According to PBE0, BaMnF₄ (barium manganese fluoride) (Cmc2₁) has a bulk modulus K of 57 GPa. According to r2SCAN+D4, Cr₂GaC (chromium gallium carbide) (P6₃/mmc) has a bulk modulus K of 147 GPa. Experimentally, it has a bulk modulus of 188 GPa (powder, synchrotron XRD in a diamond anvil cell to 50 GPa). According to vdW-DF2, YB6 (Pm-3m) has a bulk modulus K of 165 GPa. Experiment gives it a bulk modulus of 165.9 GPa (cubic CaB6-type, 300 K, synchrotron X-ray diffraction in diamond anvil cell). At the LAK level, ZrSiO4 (I41/amd) shows a bulk modulus K of 222 GPa. When it is measured, the bulk modulus is 230 GPa (zircon, tetragonal, earlier measurement).